| compound | symmetry | case | experiment | theory | remark | result |
|---|---|---|---|---|---|---|
| CaAlGa2 | Cmcm | - | - | SevenNet-0 (machine-learned potential) | doubtful: the cell is unstable against strain in DFT | K0 49 GPa |
| W3V | P4/mmm, tetragonal | - | - | DFT (PBEsol) | - | volume 15 A^3/atom |
| ScAgCuMg | F-43m, cubic | - | - | BEEF-vdW | - | enthalpy of formation -0.2 eV/atom |
| Na2O | Fm-3m | - | volume = 14.25 Å³/atom (diffraction) | DFT-LDA | - | volume 13 A^3/atom |
| Sn2Si3 | Imm2, orthorhombic | under an applied pressure of 6 GPa | - | r2SCAN meta-GGA | - | distance from silicon to the furthest atom in its first coordination sphere 2.530 Å; volume strain εV -7.166 % |
| PdInSn | F-43m | - | - | HSE03 | without LO-TO splitting | top zone-centre optical mode 144 1/cm |
| Mg2Zn3SeTe4 | R3m, rhombohedral | - | - | HSE06 hybrid DFT | - | calculated minimum direct energy gap 2.211 eV |
| CuAgGa4As2Te4 | C222, orthorhombic | - | - | WC | - | calculated band gap Eg 0.0 eV |
| Sr2BrClI2 | Cm, monoclinic | - | - | r2SCAN+rVV10 | - | max. Γ phonon freq. (computed cell) 178.4 1/cm |
| MnAlPb | Pnma, orthorhombic | - | - | DFT (PBEsol) | without LO-TO splitting | top zone-centre optical mode 323 1/cm |
| Hf2SiGeO8 | I-4m2, tetragonal | - | - | SevenNet-l3i5 (machine-learned potential) | - | volume 11 A^3/atom |
| BaAu2SnTe4 | I222, orthorhombic | - | - | rSCAN | doubtful: it includes the strain energy of another functional's geometry | enthalpy of formation -0.6 eV/atom |